Simulation summary

Calculations on Al3Ga3N4Sb2 (P3m1) with HSE06 hybrid DFT (remark: doubtful: it includes the strain energy of another functional's geometry) yield a ΔH_f of -0.62 eV/atom.

With HSE06 hybrid DFT, we obtain for Ba6HgIn3Zn2 (Immm) ([010], [100] shear strain component = +4.5%) a calculated band gap E_g of 0.00 eV.

With r2SCAN meta-GGA, we obtain for Fe2Si2Th (I4/mmm) (uniaxially strained by -1.2% along [100]) (remark: without LO-TO splitting) a maximum zone-center phonon frequency (no LO-TO splitting) of 430 cm-1.

Calculations on Hf4LiRu5 (P4/mmm) with r2SCAN meta-GGA yield a ΔH_f of -0.59 eV/atom.

With optB88-vdW, we obtain for UCdO4 (R-3m) a V/N of 12.9 Å3/atom. As measured, UCdO4 (Cmmm) has a volume of 14.09 Å³/atom (diffraction).

With DFT-LDA, we obtain for Cl6Hf2Li (P-31m) a near-Fermi-level density of states (DOS, window half-width ≈ 0.2 eV) of 0.729 states/eV per atom.

Calculations on Mo5SSe4Te5 (P3m1) with r²SCAN+rVV10 (remark: doubtful: the average over energy may be far from the value at the Fermi level itself, and can even change the other way) yield a near-Fermi-level density of states (DOS, window half-width ≈ 0.4 eV) of 0.503 states/eV per atom.

With GLLB-SC, we obtain for CS2 (P42/mnm) (at a pressure of 2 GPa) a calculated minimum vertical band gap of 3.925 eV.

Calculations on LaMnNP (P4/nmm) ((001) in-plane biaxial strain of +1.5%) with DFT (PBEsol) yield a V/N of 14.7 Å3/atom.

Calculations on Ac2BiLi4Na2Sb3 (Cm) with r2SCAN meta-GGA yield a ΔH_f of -0.97 eV/atom.

Calculations on AgC2N3 (Pnma) ((100) in-plane biaxial strain of -1.2%) with HSE06 hybrid DFT yield a calculated minimum vertical band gap of 5.024 eV.

With PET-OMat-S (machine-learned potential), we obtain for Ba3BiO (Pm-3m) (+2% biaxial strain in the (111) plane) a strain energy E_s of 5.191 meV per atom and an avg. in-plane stress (+ = tension) of 1.209 GPa.

Calculations on Mg2N3Nb (C2/c) (in the Mg2SbN3 lattice) with DFT (PBEsol) yield a Debye temperature from elastic wave velocities of 578.2 K.

Calculations on Al5Mn2Mo (I4/mmm) (uniaxially strained by -4.5% along [100]) with HSE06 hybrid DFT yield a magnetization M of 0.85 μ_B/atom.

With r2SCAN meta-GGA, we obtain for B2Ga5P4Sb3 (R3m) a mass per unit volume of 4.895 g/cm^3, a mean nearest-neighbour distance of 2.290 Å, a cell parameter a of 3.878 Å, a c-axis length of 67.15 Å and an average distance from the B site to its 4 nearest neighbors of 2.301 Å.

Calculations on CuIMn2O6 (R3) with r2SCAN meta-GGA yield a ΔH_f of -1.08 eV/atom.

Calculations on palmierite-type O8Sr3V2 with PBE0 yield a calculated band gap E_g of 6.13 eV. In the lab, O8Sr3V2 (R-3m) shows a band gap of 3.45 eV (powder, 295 K, UV-visible diffuse reflectance).

With r²SCAN-L, we obtain for Hf5S2Se4Te4 (P3m1) a near-Fermi-level density of states (DOS, window half-width ≈ 0.4 eV) of 0.201 states/eV per atom.

With r²SCAN+D3(BJ), we obtain for C6H2F4O2 (P21/c) ((010) in-plane biaxial strain of +3%) (remark: doubtful) a cell parameter a of 6.740 Å, a b-axis length of 4.540 Å, a c-axis length of 10.27 Å, a shortest F–neighbor distance in the first coordination shell of 1.338 Å and a longest F–neighbour distance in the first coordination sphere of 1.341 Å.

Calculations on Ir4MnMo3 (Cmmm) with DFT (PBEsol) yield a magnetization M of 0.16 μ_B/atom.

With DFT (PBEsol), we obtain for Au3Cu2 (P-3m1) a ΔH_f of 0.06 eV/atom.

Calculations on Ni5Pd (P4/mmm) with BLYP yield a magnetization M of 0.59 μ_B/atom.

Calculations on TiMo2S8 (P-3m1) with rev-vdW-DF2 (remark: doubtful: the gap is so narrow that the bands may be inverted) yield a m_h* (harmonic average over directions) of 0.651 m_0.

Calculations on GeSeTi (P4/nmm) with PET-OMAD-S (machine-learned potential) yield a V/N of 16.6 Å3/atom.